Computed values

C18H4I4N4S4 (space group P-1), at 2 GPa by M06-HF => calculated smallest direct gap 6.997 eV
PdAu5Zn4 (space group Cmmm, orthorhombic), in the unit cell of PdAu5Cu4 by HSE06 => density of states within about 0.2 eV of the Fermi energy 0.241 states/eV per atom
Ti8NiHg3 (space group P4/mmm, tetragonal), in the unit cell of Ti8NiZn3 by HSE06 => density of states within about 0.4 eV of the Fermi energy 0.589 states/eV per atom
face-centered cubic xenon by rVV10 => electron band mass 0.35 m_e
Co3In2B2 (space group Cmmm, orthorhombic) by MACE-MPA-0 (machine-learned potential) => formation energy -0.02 eV per atom
IrNiSi4 (space group R-3m, rhombohedral), +1.6% axial strain along [0001] at fixed cross-section by PBEsol => density of states within about 0.2 eV of the Fermi energy 0.224 states/eV per atom, energy difference ΔE with respect to the unstrained lattice 3.103 meV atom⁻¹, uniaxial stress σ (positive in tension) 4.215 GPa
beta-tungsten oxide (W10O29), +1.2% shear, axes [001] and [010] by HSE06 => density of states within about 0.4 eV of the Fermi energy 0.086 states/eV per atom, τ_shear 0.731 GPa
Mg4SSe2Te (space group Pmm2, orthorhombic), P = 2 GPa by MACE-MPA-0 (machine-learned potential) => volume 26.7 Å3/atom
C12H30I4N2 (space group C2/m), at 6 GPa by PBEsol+D3(BJ) => calculated bandgap 1.59 eV
thortveitite-type lutetium pyrosilicate, +1.12% shear, axes [001] and [010] by r2SCAN => orientationally averaged effective hole mass (harmonic average) 2.738 m_e, energy difference ΔE with respect to the unstrained lattice 0.388 meV atom⁻¹, τ_shear 0.885 GPa
Sn3O4 (space group P21/c) by rVV10 => arithmetic mean of the Voigt and Reuss shear moduli 27.96 GPa, E_Hill 68.02 GPa, νH 0.216
CaIrIn2 (space group Cmcm, orthorhombic) by optPBE-vdW => volume 23.0 Å3/atom
B2PAs (space group R3m), +2.4% biaxial strain in the (10-10) plane, other dimensions held by r²SCAN-L => calculated smallest direct gap 2.572 eV
LiIBr2 (space group R-3m) by PBEsol+D3 => min. optical phonon freq. at Γ (imag. as negative) 59.19 cm⁻¹
Y3O4At (space group P4/mmm, tetragonal) by r2SCAN => strong-absorption edge at α = 10 × 10⁴ cm⁻¹ 3.948 eV, reflectivity at 589 nm 15.14 %, real part of the complex refractive index at 589 nm 2.274, extinction coefficient k at 589 nm 0.000, real part of the complex refractive index at 193 nm 2.522, extinction coefficient k at 193 nm 1.020
hexagonal close-packed argon by r²SCAN+D3(BJ) => volume 37.2 Å3/atom
InScAl2N4 (space group I-4m2, tetragonal), in the unit cell of YScAl2N4 by HSE06 => calculated bandgap 2.79 eV
Na2H4InO4F (space group P4/nmm) by SevenNet-l3i5+D3(BJ) (machine-learned potential) => arithmetic mean of the Voigt and Reuss shear moduli 11.95 GPa, E_Hill 31.77 GPa, single-crystal elastic constant C11 50.89 GPa, single-crystal elastic constant C12 31.94 GPa, single-crystal elastic constant C13 25.54 GPa, single-crystal elastic constant C33 30.01 GPa
TiIrCoCu (space group Pmmm, orthorhombic) by LDA => orbital magnetic moment of the most magnetic element 0.075 Bohr magnetons
Mn3C (space group Pnma) by r2SCAN (remark: doubtful: two programs disagree under PBEsol) => reflectivity at 589 nm 65.09 %, extinction coefficient k at 589 nm 4.539, extinction coefficient k at 193 nm 2.569
Hg4SrAs2 (space group R-3m, rhombohedral) by PET-OMAD-S (machine-learned potential) => volume 24.1 Å3/atom
MgSbS2I (space group C2/m, monoclinic) by PBEsol => electron band mass 0.34 m_e
CaIn3 (space group Pm-3m, cubic) by LDA => volume 23.6 Å3/atom
Ag2HgGeSOTe2 (space group P1, triclinic), +0.5% (001) biaxial strain by PBEsol => volume 23.2 Å3/atom
SnAu2H8 (space group P-1, triclinic), uniaxial strain ε = +0.8% along [100] by r²SCAN+D3(BJ) (remark: doubtful: the average over energy may be far from the value at the Fermi level itself, and can even change the other way) => density of states within about 0.4 eV of the Fermi energy 0.034 states/eV per atom
Cs4HClBr2 (space group P2/m, monoclinic) by vdW-DF-C09 => formation energy -1.81 eV per atom
BaPtPb (space group P213, cubic) by r2SCAN => formation energy -0.77 eV per atom
Mg2Al2Se5 (space group P-3m1, trigonal), P = 1 GPa by SCAN+rVV10 => calculated smallest direct gap 1.873 eV
hcp ruthenium metal by r2SCAN => min. optical phonon freq. at Γ (imag. as negative) 192.2 cm⁻¹
Sb2Se2Te (space group R3m, rhombohedral) by HSE06+D3 => unit-cell parameter a 4.090 angstrom, c lattice constant 29.56 angstrom, D_calc 6.156 g cm⁻³, nearest-neighbor distance averaged over all atoms 2.888 angstrom, shortest bond length from Sb to its first coordination sphere 2.795 angstrom, longest Sb–neighbour distance in the first coordination sphere 2.998 angstrom; vs experiment: a = 4.112, c = 29.495 Å (diffraction)
Fe5Al2 (space group R-3m, rhombohedral) by PBEsol+DMFT => maximum dynamically screened moment of a d shell in the paramagnetic state 2.199 Bohr magnetons, largest instantaneous d-shell magnetic moment 2.533 Bohr magnetons
CdSnBi2 (space group Fm-3m, cubic), P = 1.5 GPa by HSE06 => density of states within about 0.2 eV of the Fermi energy 0.498 states/eV per atom, average electron speed at the Fermi level 9.865 10⁵ m/s